First-principles data

compound, space group, system, method, atomic volume [Å^3/atom], experiment
orthorhombic La4RuZn, Cmmm, -, DFT (PBEsol), 33.5, -
monoclinic AuSn2, C2/m, -, hybrid DFT (HSE06), 23.8, AuSn2 (Pbca): volume = 23.72 Å³/atom (diffraction)
orthorhombic W3Mo5, Fmmm, -, EAM (force field), 15.8, -
orthorhombic PtAl3, Cmcm, -, rMS-RPBEl, 15.1, -
orthorhombic TaMoAu, Cmmm, -, DFT (r2SCAN), 16.8, -
tetragonal YAlSi, I41md, -, DFT (PBEsol), 19.8, YAlSi (Cmcm): volume = 19.57 Å³/atom (diffraction)
cubic MoNi3, Pm-3n, -, PET-OMat-S (machine-learned potential), 12.1, MoNi3 (Pmmn): volume = 11.90 Å³/atom (diffraction)
cubic Ta2WRu, Fm-3m, -, mBEEF, 15.8, -
orthorhombic ZrTiGe2O8, C222, -, DFT (PBEsol), 11.7, -
hexagonal Al2InP3, P6322, -, PBEsol+D3(BJ), 17.1, -
rhombohedral In2N, R-3m, -, PET-MAD-S 1.6 (machine-learned potential), 17.5, -
IrPtGe, P-62m, -, DFT (PBEsol), 14.9, -
In, I4/mmm, -, DFT (PBEsol), 25.5, volume = 25.49 Å³/atom (diffraction)
cubic MgRh2, Fd-3m, -, OFR2, 15.6, -
wolframite-type MgMoO4, -, -, r²SCAN+rVV10, 10.8, "MgMoO4 (C2/m): volume = 13.23 Å³/atom (293 K, diffraction)"
tetragonal YRu2P2, I4/mmm, -, r²SCAN-L, 15.7, -
tetragonal TiAu2, I4/mmm, -, MS1, 16.5, volume = 16.74 Å³/atom (diffraction)
monoclinic Si3Ge3N8, Cc, -, DFT (PBEsol), 11.4, -
B2NP, I-42d, -1.2% biaxial strain in the (001) plane, DFT (r2SCAN), 8.4, -
cubic HfRu3B, Pm-3m, -, MACE-MPA-0 (machine-learned potential), 13.9, -
monoclinic ZrGeO4, C2/m, -, DFT (PBEsol), 13.0, ZrGeO4 (I41/a): volume = 10.41 Å³/atom (diffraction)
chalcopyrite ZnGeAs2, -, -, hybrid DFT (HSE06), 22.8, volume = 22.40 Å³/atom (diffraction)
trigonal Pd2In3, P-3m1, -, MACE-MPA-0 (machine-learned potential), 20.6, -
hexagonal Ta2N, P-31m, -, DFT (r2SCAN), 13.3, -